Computed values

Compound & Space group & Case & Method & Remark & Result & experiment \\
\hline
Al$_3$B$_3$As$_4$Sb$_2$ & P3m1 & +0.75% (0001) biaxial strain & SG4 & - & theoretical band gap 0.0 eV & - \\
B19′ NiTi & - & ε_[100] = +1%, uniaxial & PET-OMAD-S (machine-learned potential) & - & energy relative to the unstrained cell 0.108 meV/atom; uniaxial stress, positive in tension 0.907 GPa & - \\
columbite-type SnO$_2$ & - & - & PBEsol & without LO-TO splitting & top optical phonon 713 cm-1 & SnO2 (rutile, P42/mnm): highest zone-centre phonon = 779.5 cm⁻¹ (powder, 80 K, Raman spectroscopy) \\
Y$_2$GeSe & R$\bar{3}$m & - & HISS & - & density of states within about 0.4 eV of the Fermi level 0.111 states/eV per atom & - \\
GdGaAl$_3$ & Fmm2 & - & HISS & - & net moment 1.4 μB/atom & - \\
LiFeF$_4$ & Cmmm & ε_[100] = -0.8%, uniaxial & r2SCAN+rVV10 & - & net moment 0.0 μB/atom & - \\
Zn$_4$CdS$_2$Te$_3$ & Cm & - & r2SCAN & - & energy of formation -0.7 eV/atom & - \\
hexagonal NaScCdH₆ & P-6 & - & RPA@r2SCAN & - & energy of formation -0.2 eV/atom & - \\
Mg$_2$Zn$_3$Se$_3$Te$_2$ & Cm & - & r2SCAN & doubtful & hole mass (harmonic mean over directions) 0.368 m_e & - \\
HfTa$_3$CN$_3$ & Pm$\bar{3}$m & - & HSE06 & - & density of states within about 0.2 eV of the Fermi level 0.376 states/eV per atom; shear modulus (Hill average) 169.0 GPa; Young's modulus (Hill average) 435.1 GPa; elastic constant C11 688.0 GPa; elastic constant C12 167.1 GPa; elastic constant C44 125.7 GPa & - \\
CdZn3O4 & R-3m & - & PBEsol & - & volume 11 Å³/atom & - \\
YRhC$_2$ & Amm2 & - & MACE-MPA-0 (machine-learned potential) & - & lowest optical phonon at the zone centre (negative if imaginary) 151.1 cm⁻¹ & - \\
ZnAlBSe$_4$ & I$\bar{4}$ & - & SevenNet-0 (machine-learned potential) & - & bulk modulus 45 GPa & - \\
Cd$_2$Hg$_2$SSe$_3$ & P3m1 & - & PBEsol & - & elastic constant C44 12.43 GPa; Poisson's ratio (Hill average) 0.376; longitudinal speed of sound in a polycrystal 3.295 km/s; transverse speed of sound in a polycrystal 1.471 km/s; elastic Debye temperature 163.2 K & - \\
BaCdPt$_2$Al & I$\bar{4}$m2 & - & r2SCAN & - & density 9.839 g/cm³; mean distance to the nearest neighbour 2.823 Å; lattice constant a 4.406 Å; lattice constant c 11.59 Å; mean distance from the Al site to its 8 nearest neighbours 2.897 Å & - \\
RbLiGa$_2$S$_4$ & I$\bar{4}$ & +3% (100) biaxial strain & PBEsol & - & theoretical smallest direct gap 2.240 eV & - \\